Yb3PbO (Pm-3m): theory against experiment

Volume
- expt.: 22.94 Å³/atom (diffraction)
- calculated, r2SCAN+rVV10: 21.55 Å³/atom
- calculated, r2SCAN: 21.97 Å³/atom